C9H11ClFNPd (P-1): theory against experiment

Volume
- calculated, r²SCAN+rVV10: 9.75 Å³/atom
- measured: 10.17 Å³/atom (110 K, diffraction)